DFT results

DFT-PBE gives trigonal ordered Mg₀.₅Cd₀.₅Te (P3m1) (+3% uniaxial strain along [11-20]) a calculated VBM–CBM gap of 1.35 eV.

DFT-PBE gives an atomically thin sheet of NbSnS₂Se₂ (on the lattice of VSnS2Se2) a calculated VBM–CBM gap of 0.00 eV.

HSE06@PBE gives tetragonal ordered Hf₀.₅Zr₀.₅O₂ (I-4m2) a calculated VBM–CBM gap of 6.03 eV.

revPBE predicts that HfZrGe2O8 (I-4) has a calculated VBM–CBM gap of 4.09 eV.

DFT-r2SCAN gives orthorhombic tantalum oxide Ta₂O₅ (Pmmn) (at 10 GPa) a calculated VBM–CBM gap of 2.72 eV. Experiment gives Ta2O5 (Amm2) at ambient pressure a band gap of 4.0 eV (powder, diffuse reflectance).

PBEsol0 gives cubic BaTiO₃ a calculated VBM–CBM gap of 3.77 eV. In the lab, it shows a band gap of 3.41 eV (thermal gap from high-temperature equilibrium conductivity (above 600 C), conductivity minimum vs PO2).

DFT-PBEsol predicts that orthorhombic PtSi (Pnma) (-1.2% biaxial strain in the (001) plane) has a calculated VBM–CBM gap of 0.00 eV. In experiments on unstrained PtSi (B31, Pnma), the band gap is 0 eV (a metal, no gap).

revTPSS gives hexagonal intermetallic Mn₃Sn (P6₃/mmc) (spins alternating (0001) planes) a calculated VBM–CBM gap of 0.00 eV.

rev-vdW-DF2 gives trigonal ScGe₂SbTe₅ (P3m1) a calculated VBM–CBM gap of 0.41 eV.

DFT-HSE06 gives an atomically thin sheet of WSSe a calculated VBM–CBM gap of 2.38 eV.

RPBE gives monoclinic YLuSi₂O₇ (C2) (+0.75% uniaxial strain along [010]) a calculated VBM–CBM gap of 5.15 eV.

PBE0@PBE predicts that tetragonal SO₂ (P4₁2₁2) has a calculated VBM–CBM gap of 4.98 eV.

GFN1-xTB (tight binding) gives tetragonal ordered Ge₀.₁₂₅Si₀.₈₇₅ (I-42m) (-1% biaxial strain in the (001) plane) a calculated VBM–CBM gap of 0.24 eV.

HSE03 gives orthorhombic BeSiN₂ a calculated VBM–CBM gap of 6.23 eV.

DFT-r2SCAN predicts that monoclinic titanium vanadium chromium carbide Ti₄VCrC₄ (C2/m) (-3.6% biaxial strain in the (001) plane, other dimensions held) has a calculated VBM–CBM gap of 0.00 eV.

DFT-PBEsol gives triclinic CaGe₂O₅ a calculated VBM–CBM gap of 2.36 eV.